{"formula": "Fe3Si (triiron silicide)", "sg": "Fm-3m", "case": "-0.8% uniaxial strain along [001]", "lab value": "unstrained Fe3Si (Fm-3m): volume 11.24 Å³/atom (diffraction)", "xc": "DFT (PBEsol)", "volume [Å³/atom]": 10.5}